Simulation summary

Task: estimate the a Pourbaix diagram (r2SCAN, with tabulated energies of ions and oxides) result for triclinic Pb2(PO4)I in P-1 (pH: 5, window: concentration).
Answer: max. ΔG_pbx (pH 5, 0.6 to 1 V) 0.04 eV per atom, maximum fraction of atoms other than O and H dissolved or released as gas at pH 5 between 0.6 and 1 V 100 %, volume of O-bearing solid corrosion products normalised to the parent volume where the parent is least stable in the 0.6 to 1 V window at pH 5 0.0 and log10 of its highest solubility in mol/kg at pH 5 from 0.6 to 1 V -2.7